{"formula": "CaW2O6", "sg": "P1", "xc": "r²SCAN+U", "elastic constant C45 [GPa]": 5.1, "elastic constant C46 [GPa]": 1.5, "elastic constant C56 [GPa]": 0.2}
{"formula": "Nb2 O8 Ti1 Zn1", "sg": "#3", "xc": "r²SCAN", "elastic constant C46 [GPa]": -0.3}
{"formula": "CH3NH3AsO2·H2O", "sg": "#4", "xc": "r²SCAN+rVV10", "elastic constant C46 [GPa]": -2.4}
{"formula": "Zr10Ga6N", "sg": "P-31m", "xc": "r²SCAN", "elastic constant C11 [GPa]": 222, "elastic constant C12 [GPa]": 99.3, "elastic constant C13 [GPa]": 82.0, "elastic constant C33 [GPa]": 149, "elastic constant C44 [GPa]": 72.0, "elastic constant C15 [GPa]": 14.3}
{"formula": "Na4Ga2S5", "sg": "P21/c", "xc": "r²SCAN", "elastic constant C11 [GPa]": 60.4, "elastic constant C12 [GPa]": 21.8, "elastic constant C13 [GPa]": 21.8, "elastic constant C22 [GPa]": 53.4, "elastic constant C23 [GPa]": 18.9, "elastic constant C33 [GPa]": 50.8}
{"formula": "F1 O4 Sb3", "sg": "#9", "xc": "r²SCAN+rVV10", "remark": "elastically unstable", "elastic constant C11 [GPa]": 40.5, "elastic constant C12 [GPa]": 13.4, "elastic constant C13 [GPa]": 11.9, "elastic constant C22 [GPa]": 44.0, "elastic constant C23 [GPa]": 22.5, "elastic constant C33 [GPa]": 76.6}
{"formula": "Br1 Lu1 Mo1 O4", "sg": "#2", "xc": "r²SCAN", "elastic constant C24 [GPa]": 5.6, "elastic constant C25 [GPa]": -3.2, "elastic constant C26 [GPa]": 1.4, "elastic constant C34 [GPa]": 3.1, "elastic constant C35 [GPa]": 3.4, "elastic constant C36 [GPa]": 1.6}
{"formula": "Fe1 Ni6 Pd2", "sg": "#12", "xc": "r²SCAN", "elastic constant C11 [GPa]": 270, "elastic constant C12 [GPa]": 169, "elastic constant C13 [GPa]": 160, "elastic constant C22 [GPa]": 270, "elastic constant C23 [GPa]": 172, "elastic constant C33 [GPa]": 281}
{"formula": "NiRhCu6", "sg": "P4/mmm", "xc": "r²SCAN", "elastic constant C11 [GPa]": 208, "elastic constant C12 [GPa]": 174, "elastic constant C13 [GPa]": 169, "elastic constant C33 [GPa]": 210, "elastic constant C44 [GPa]": 91.2, "elastic constant C66 [GPa]": 93.1}
{"formula": "SrCu2(TeO3)2Cl2", "sg": "P21", "xc": "r²SCAN", "elastic constant C46 [GPa]": 0.3}
{"formula": "Ag1 Ir2 Zn3", "sg": "#65", "xc": "r²SCAN", "elastic constant C44 [GPa]": 105, "elastic constant C55 [GPa]": 107, "elastic constant C66 [GPa]": 43.1}
{"formula": "Ni1 O8 P2 Sn1", "sg": "#11", "xc": "r²SCAN+U", "elastic constant C46 [GPa]": 2.5}
{"formula": "calcite calcium carbonate", "sg": "#167", "xc": "r²SCAN", "elastic constant C11 [GPa]": 160, "elastic constant C12 [GPa]": 66.0, "elastic constant C13 [GPa]": 60.7, "elastic constant C33 [GPa]": 89.5, "elastic constant C44 [GPa]": 35.9, "elastic constant C14 [GPa]": 21.4, "measured": "C11 = 146.26 GPa (calcite, single crystal, 298 K), C12 = 53.9 GPa (calcite), C13 = 53.5 GPa (Brillouin spectroscopy), C33 = 85.68 GPa (calcite, single crystal, 298 K), C44 = 33.5 GPa (calcite)"}
{"formula": "Hg1 Pd5 Se1", "sg": "#123", "xc": "r²SCAN", "elastic constant C11 [GPa]": 190, "elastic constant C12 [GPa]": 128, "elastic constant C13 [GPa]": 122, "elastic constant C33 [GPa]": 190, "elastic constant C44 [GPa]": 51.6, "elastic constant C66 [GPa]": 54.0}
{"formula": "Sr2P4O12·6H2O", "sg": "#2", "xc": "r²SCAN", "elastic constant C44 [GPa]": 21.7, "elastic constant C55 [GPa]": 21.4, "elastic constant C66 [GPa]": 22.7, "elastic constant C14 [GPa]": 1.0, "elastic constant C15 [GPa]": -4.5, "elastic constant C16 [GPa]": 2.9}
{"formula": "B2 F8 Ge1", "sg": "#5", "xc": "r²SCAN+rVV10", "elastic constant C11 [GPa]": 56.9, "elastic constant C12 [GPa]": 11.4, "elastic constant C13 [GPa]": 27.4, "elastic constant C22 [GPa]": 44.3, "elastic constant C23 [GPa]": 10.7, "elastic constant C33 [GPa]": 45.5}